triclinic Ga3InO6 (P1, #1) | LDA | volume 10.7 Å³ per atom
Ruddlesden-Popper Ba2SnO4 | vdW-DF-cx | volume 16.7 Å³ per atom [measured: volume 16.17 Å³/atom (diffraction)]
ScAlN2 (P4/mmm) | r2SCAN | volume 10.0 Å³ per atom
cubic Co4AlGa3 (Im-3m, #229) | r2SCAN | volume 11.4 Å³ per atom